First-principles data

With DFT (LDA), we obtain for PbCa4O5 in No. 79 (using the Sr4PbO5 cell parameters) a calculated band gap of 2.78 eV.
With HLE17, we obtain for Cd3SeTe2 in No. 164 a calculated band gap of 0.00 eV.
In the lab, InAs (wurtzite, P63mc) shows a band gap of 0.48 eV (nanostructure, 10 K, polarized photocurrent spectroscopy). With DFT-HSE06, we obtain for wurtzite InAs (under biaxial strain of -4.5% in the (0001) plane) a calculated band gap of 0.42 eV.
Calculations on LaBiAl2O6 in R3 with CAM-B3LYP+SOC yield a calculated band gap of 7.03 eV.
With DFT-HSE06, we obtain for AgAuCuSbSe4 in P222 a calculated band gap of 0.00 eV.
Calculations on PbCdAg2Te4 in No. 121 with HSE03 yield a calculated band gap of 0.00 eV.
With DFT-HSE06, we obtain for GaPtNiCa2 in No. 44 a calculated band gap of 0.00 eV.
With MS0, we obtain for Al3CoAg2 in No. 123 (using the Ir2CoAl3 cell parameters) a calculated band gap of 0.00 eV.